1. Cu₂Ge₂Ho (I4/mmm): r2SCAN+rVV10 majority-minus-minority spin polarisation of the current 0.00 %, root-mean-square band velocity at EF 8.22 10⁵ m/s, smallest principal plasma frequency 4.33 eV, resistivity–mean free path product 18.7 10⁻¹⁶ Ω m², product of bulk resistivity and mean free path along the most favourable axis 18.7 10⁻¹⁶ Ω m², resistivity times electron mean free path along the axis where the product is largest 18.9 10⁻¹⁶ Ω m²
2. MgRhBi (Pnma): Meep, on r2SCAN+rVV10 wire-grid polarizer extinction ratio at 365 nm 25.9 dB, WGP transmission T (λ = 365 nm) 65 %
3. ordered Cd₀.₅Zn₀.₅Te (I4̄2d): r2SCAN atomic volume 31.9 Å^3/atom
4. O₆SnSrTe (P312), gap: HSE06, wavelength: 1550, height: 310: MPB, on r2SCAN with the gap of HSE06 min. pitch of two adjacent waveguides operating at 1550 nm 3329 nm
5. Sb₃Sc₁₀Tl₃ (P6̄2m): r2SCAN K0 77 GPa
6. Ga₄Se (130) surface (I4/m): r2SCAN+rVV10 surface energy σ 0.06 J/m^2
7. Al₂O₄Zn spinel: an independent-particle absorption spectrum (r2SCAN, shifted to HSE06's gap) calculated absorption onset relative to the band gap 0.01 eV, optical anisotropy Δn (589 nm) 0.000, refractive index at 589 nm 1.75 [measured: refractive index 1.775 (powder, at 589 nm, grain immersion in white light)]
8. AgZn2GaS4 (I-42m): HSE06 calculated energy band gap 2.77 eV
9. 1T-RhTe2 (P-3m1): Meep, on r2SCAN+D4 wire-grid polarizer extinction ratio at 193 nm 18.5 dB, WGP transmission T (λ = 193 nm) 27 %
10. CaCu5-type Cu₅Y (P6/mmm): r2SCAN ratio of the second-largest to the largest principal plasma energy 0.62, solar absorptance of a flat surface 28 %, visible light transmittance of a film 10 nm thick 38 %, quasi-static Q_LSPR (−ε1/ε2) at 633 nm 0.88, optical reflectance for 633 nm light 67 %, variation of reflectance R with polarisation at 633 nm 19 points
11. AlCuO₄Si (R3c): r2SCAN hydrostatic charge constant (dh) 0.8 pC/N, minimum principal piezoelectric strain coefficient for a field along the polar axis -2.05 pC/N, max. piezoelectric shear coefficient d_shear 7.8 pC/N, highest piezoelectric coupling k² for thickness-shear vibration 5.3 %
12. Sb3Te2Se (P-3m1): G₀W₀@HSE06 with spin-orbit coupling E_inv (G0W0, negative for inverted bands) -0.41 eV, energy margin of the topological classification (G0W0) 0.41 eV
13. ordered Mg₀.₇₅Cd₀.₂₅S (230) surface (Pmn2₁): r2SCAN surface energy σ 0.59 J/m^2
14. GaNdO₃ (P6₃cm): r2SCAN atomic volume 13.5 Å^3/atom [measured: GaNdO3 (Pnma): volume 11.44 Å³/atom (diffraction)]
15. AlNaTe₂ (I4/mcm): r2SCAN+rVV10 BTE-calculated LTC along the a axis at room temperature using r2SCAN 0.53 W/mK, lattice contribution to the thermal conductivity along b at room temperature (Boltzmann transport, r2SCAN meta-GGA) 0.53 W/mK, lattice contribution to the c-axis thermal conductivity at room temperature from Boltzmann transport theory at the r2SCAN level 1.98 W/mK, Λ at κ_cum/κL = 0.5 (r2SCAN phonon BTE, 300 K) 4.9 nm, isotopically pure average lattice thermal conductivity at room temperature (r2SCAN, BTE) 1.01 W/mK, Γ_4ph/Γ_total of heat-carrying phonons at room temperature (r2SCAN, BTE) 32.6 %
16. AlSe₃Si (P3̄1m): DD-r2SCANH with spin-orbit coupling minimum direct energy gap less the fundamental gap with the dielectric-dependent hybrid DD-r²SCANH 0.29 eV
17. O₅RaTi₂ (Pnma): r2SCANh, of the electrons alone, at long wavelengths linear birefringence 0.020, refractive index 2.034
18. AsCuIn₂Te₂ (I4̄m2): Boltzmann equation in the hybrid HSE06 proportion of lattice thermal conductivity due to interband phonon tunnelling at room temperature (Boltzmann transport, HSE06) 0.83 %, lattice thermal conductivity anisotropy ratio κ_max/κ_min at room temperature (BTE, HSE06) 1.53, HSE06 lattice thermal conductivity along the least conductive direction at room temperature 5.93 W/mK, mean relative phonon linewidth at room temperature (BTE, HSE06) 1.36 %, average lattice thermal conductivity at room temperature from the Boltzmann transport equation (HSE06) 8.04 W/mK
19. MgCdO2 (Pna21), temperature: 900, bands: hse06, carriers: electrons, doping: 19: strained cells' stresses (r2SCAN) input longitudinal modulus for the AMSET calculation 159 GPa
20. BiNbO₄ (Pbcn): r2SCAN+rVV10 atomic volume 14.0 Å^3/atom [measured: BiNbO4 (P-1): volume 13.55 Å³/atom (diffraction)]
21. Mg₂Na₃S₆Sb (010) surface (C2/m): r2SCAN surface energy σ 0.51 J/m^2
22. ordered MgSe₀.₅S₀.₅ (R3̄m): r2SCAN K0 72 GPa
23. PbHo5Te4 (I4/m): r2SCAN+rVV10 rigidity modulus 35 GPa, Young's modulus (Y) 90 GPa
24. Ca₃LiO₆Ru (R3̄c): r2SCAN net spin moment 0.00 μB per atom
25. ordered AgGa₀.₅Al₀.₅O₂ (P3̄m1): r2SCAN BTE-calculated LTC along the a axis at room temperature using r2SCAN 28.24 W/mK, lattice contribution to the thermal conductivity along b at room temperature (Boltzmann transport, r2SCAN meta-GGA) 28.24 W/mK, lattice contribution to the c-axis thermal conductivity at room temperature from Boltzmann transport theory at the r2SCAN level 26.30 W/mK, Λ at κ_cum/κL = 0.5 (r2SCAN phonon BTE, 300 K) 41.8 nm, isotopically pure average lattice thermal conductivity at room temperature (r2SCAN, BTE) 28.07 W/mK, Γ_4ph/Γ_total of heat-carrying phonons at room temperature (r2SCAN, BTE) 11.9 %
26. Co₂Si₇U₃ (Cmmm): r2SCAN net spin moment 0.00 μB per atom
27. CoGaHf₄ (P4/mcc): r2SCAN ratio of the second-largest to the largest principal plasma energy 0.76, solar absorptance of a flat surface 42 %, visible light transmittance of a film 200 nm thick 0.00 %, quasi-static Q_LSPR (−ε1/ε2) at 555 nm 0.03, optical reflectance for 555 nm light 48 %, variation of reflectance R with polarisation at 555 nm 3 points
28. MoO₅V (P4/n): Boltzmann equation in r2SCAN+U+rVV10 share of the lattice thermal conductivity that is tunnelling between modes in r2SCAN+U with dispersion forces at 300 K 6.06 %, avg. phonon Γ/ω (r2SCAN+U+vdW, 300 K) 1.8 %
29. Ag₂CuO₄Ru (P2/m), temperature: 300, mass of: Ru, mass: 54.9: Boltzmann equation in r2SCAN+U, with Ru's mass set to 54.9 (remark: without scattering by spins) κl,avg (300 K, BTE, r2SCAN+U, mass of one element modified) 5.15 W/mK, κL along the highest-κL direction with one element's mass modified (BTE, r²SCAN+U, 300 K) 6.53 W/mK, smallest principal value of the lattice thermal conductivity tensor at room temperature from the Boltzmann transport equation with r²SCAN+U and a modified mass for one element 3.65 W/mK, lattice thermal conductivity anisotropy ratio κ_max/κ_min at room temperature (BTE, r2SCAN+U, one element's mass changed) 1.79, average κL without isotope scattering at room temperature (r2SCAN+U BTE, one element's mass changed) 5.19 W/mK, κL along a at room temperature (r2SCAN+U BTE, one element's mass changed) 3.96 W/mK
30. anti-rutile NTi₂: r2SCAN+DMFT at 600 K with no U on the anions, paramagnetic, from the conductivity under 0.5 eV DMFT plasma frequency from the optical conductivity below 0.5 eV 3.99 eV
31. lautite (CuAsS) (Pnma): r2SCAN net spin moment 0.00 μB per atom
32. η-Hf₃N₂: r2SCAN atomic volume 13.8 Å^3/atom